First-principles data

In2Sb2SeTe5 in Cm | HSE06@PBE | calculated Eg: 0.68 eV
Ga2BSbP2 in P1 | r2SCAN meta-GGA | calculated Eg: 0.54 eV
Nb3Mo4 in C2/m, (001) surface, slab thickness = 21.3 Å | DFT (PBE) | calculated Eg: 0.00 eV
ZrNCl in R-3m | vdW-DF-cx | calculated Eg: 1.76 eV [experiment: band gap 2.5 eV]
cubic strontium disilicide, (001) surface, slab thickness = 6.6 Å | HSE06 hybrid DFT | calculated Eg: 0.00 eV [experiment: bulk SrSi2 (P4132): band gap 0.04 eV (infrared optical conductivity)]
stannite-type copper cadmium tin sulphide | HSE06 hybrid DFT | calculated Eg: 0.93 eV [experiment: band gap 1.29 eV (stannite, direct)]
W2Mo in I4/mmm, (001) surface, slab thickness = 18.9 Å | BLYP | calculated Eg: 0.00 eV
ordered In0.5Ga0.5Se in Pm, freestanding sheet, 2L | DFT-LDA | calculated Eg: 0.98 eV
IrRhAs2I2, freestanding sheet | DFT (PBEsol) | calculated Eg: 0.00 eV
AlGaTeSe in P3m1 | r2SCAN+D4 | calculated Eg: 1.19 eV
BaThTe4 in C2/m, (110) surface, slab thickness = 17.1 Å | r2SCAN meta-GGA (remark: doubtful: the gap is so narrow that the bands may be crossed or inverted) | calculated Eg: 0.02 eV
Ga3P2As in Imm2 | DFT (PBE) | calculated Eg: 1.42 eV